Simulation summary

Crystal  Symmetry  System  Theory  Remark  Result  measured
yttrium nickel phosphide Y2NiP  Amm2  -  HSE06  -  density of states N(E) averaged over approximately E_F ± 0.2 eV 0.538 states/eV per atom; average Fermi velocity 3.319 10⁵ m/s  -
TaSnS2Se2  P3m1  -  TASK  -  density of states N(E) averaged over approximately E_F ± 0.2 eV 0.466 states/eV per atom  -
intermetallic FeIr7  Fm-3m  -  r2SCAN+SOC  not the ground state; doubtful  density of states N(E) averaged over approximately E_F ± 0.2 eV 0.794 states/eV per atom  -
intermetallic Nb2ReZn  P4/mmm  -  BLYP  -  density of states N(E) averaged over approximately E_F ± 0.2 eV 0.767 states/eV per atom; average Fermi velocity 3.336 10⁵ m/s; shear modulus (VRH average) 45.08 GPa; Young's modulus E in the Hill approximation 123.6 GPa; elastic constant C11 240.7 GPa; elastic constant C12 140.0 GPa  -
vanadium germanide VGe  P213  on the lattice of RuGe  rSCAN  -  density of states N(E) averaged over approximately E_F ± 0.2 eV 0.491 states/eV per atom  -
Mo  Im-3m  +1.5% uniaxial strain along [001]  AM05  -  density of states N(E) averaged over approximately E_F ± 0.2 eV 0.625 states/eV per atom; average Fermi velocity 7.900 10⁵ m/s; unscreened plasma energy averaged over polarisation directions 8.737 eV; basal-plane Drude plasma energy ħω_p 8.765 eV; c-axis unscreened plasma energy 8.679 eV; ⟨ρλ⟩ (orientational average) 5.939 10⁻¹⁶ Ω m²  Mo (Im-3m): product of resistivity and mean free path = 6.2 10⁻¹⁶ Ω m² (film, 295 K, by Fuchs' model, Fuchs-Sondheimer fit of resistivity against thickness); unstrained Mo (Im-3m): plasma energy = 7.5 eV, plasma energy = 7.2 eV (295 K, Drude fit)
intermetallic Ca2AgSn  P4/mmm  -  HISS  -  density of states N(E) averaged over approximately E_F ± 0.2 eV 0.357 states/eV per atom  -
intermetallic Ti2MoAl  P4/mmm  -  PBEsol  -  density of states N(E) averaged over approximately E_F ± 0.2 eV 0.658 states/eV per atom; average Fermi velocity 3.577 10⁵ m/s; shear modulus (VRH average) 63.86 GPa; Young's modulus E in the Hill approximation 167.2 GPa; elastic constant C11 245.0 GPa; elastic constant C12 109.3 GPa  -